Simulation summary

r2SCAN run on Gd2IrAu3Ga4 (space group P-4m2) finished: volume = 19.1 Å³/atom
r2SCAN run on Y2Pt3Zn (space group R-3m) finished: magnetization M = 0.00 μB/atom
r2SCAN run on GdNi5 (space group P6/mmm) finished: largest atom-resolved magnetic moment = 7.09 μB, magnetic polarization J = 0.76 T, absolute spin polarisation at the Fermi level = 56 %, energetic preference for ferromagnetism over the lowest-lying alternative ordering = -18 meV per magnetic atom; vs observed: saturation moment per atom 1.033 μB
r2SCAN run on NiReSbO6 (space group P4_2nm) finished: largest atom-resolved magnetic moment = 1.60 μB, magnetic polarization J = 0.00 T, absolute spin polarisation at the Fermi level = 41 %
r2SCAN run on BiCuSCl2 (space group Cmcm) finished: E_f = -0.73 eV/atom
HSEsol run on vacancy-ordered double perovskite Rb2TeCl6 (space group Fm-3m) finished: E_f = -1.36 eV/atom; vs observed: formation enthalpy -1237 kJ/mol, or -1.425 eV/atom (single crystal, 298 K)
r2SCAN run on Sc5Ir13Pt2 (space group P4/mmm) finished: D_calc = 17.09 g/cc, formation energy with respect to competing phases = 7 meV per atom, cohesion energy = 6.92 eV/atom, DOS at the Fermi level = 0.99 per eV per atom
r2SCAN run on CrZnAl2 (space group I4/mmm), without spin polarization finished: volume = 13.5 Å³/atom
HSE06 run on Cs2Pt3Te2O12 (space group C2/m) finished: theoretical electronic band gap = 2.73 eV
PBEsol run on Al2ReO3(CN)3 (space group R3) finished: volume = 11.9 Å³/atom
PBE run on TbRhSn2 (space group Cmcm) finished: E_f = -0.71 eV/atom
PBE run on LaPS (space group Pnma) finished: D_calc = 4.88 g/cc, formation energy with respect to competing phases = 51 meV per atom, cohesion energy = 5.21 eV/atom, DOS at the Fermi level = 0.01 per eV per atom